Cd1 Hg1 Te3 Zn1 (P3m1) was studied in PBE, where its compression modulus equals 36 GPa.
moncheite (PtTe2) ((10-10) in-plane biaxial strain of +2%) was studied in rev-vdW-DF2 (remark: without LO-TO splitting), where its ω_max(Γ) equals 165 cm-1.
Within r²SCAN, Nb3 O8 Ta1 (C222) ((100) in-plane biaxial strain of -2%) (remark: doubtful) is found to have a density of states within about 0.4 eV of the Fermi energy of 0.176 states/eV per atom.
BaSrTi2O6 (I4mm) was studied in PBEsol, where its electron effective mass m* equals 0.57 mₑ.
Ba2 Hf1 O6 Zr1 (P4/mmm) (initial symmetry P4mm) was studied in vdW-DF-cx, where its theoretical direct band gap equals 3.279 eV.
In experiments on unstrained SrCl2 (Fm-3m), the volume is 28.30 Å³/atom (diffraction). cubic SrCl2 ((001) in-plane biaxial strain of +1%) was studied in r²SCAN+D3(BJ)-ATM, where its cell volume per atom equals 28.5 Å^3/atom.
Within optB88-vdW, Ir1 Ru1 (P-6m2) (remark: doubtful: it includes the strain energy of another functional's geometry) is found to have a ΔE relative to P4/mmm of 7.37 meV per atom.
Si6GeSn5 (P3m1) (-1% biaxial strain in the (0001) plane) was studied in GFN1-xTB (tight binding), where its strain energy equals 1.626 meV per atom and its avg. in-plane stress (+ = tension) equals -1.080 GPa.
Hf1 Se2 Te2 Ti1 (P3m1) ((0001) in-plane biaxial strain of -0.5%) was studied in LDA (remark: doubtful), where its density of states within about 0.2 eV of the Fermi energy equals 0.303 states/eV per atom.
B2 RhAl was studied in SevenNet-l3i5 (machine-learned potential), where its cell volume per atom equals 13.6 Å^3/atom.
Within LDA, InGa3Se4 (P3m1) is found to have a compression modulus of 37 GPa.
Within PBE, B1 In1 Sb2 (P-4m2) ((001) in-plane biaxial strain of +2%) is found to have an out-of-plane strain normal to (001) of -1.641 %.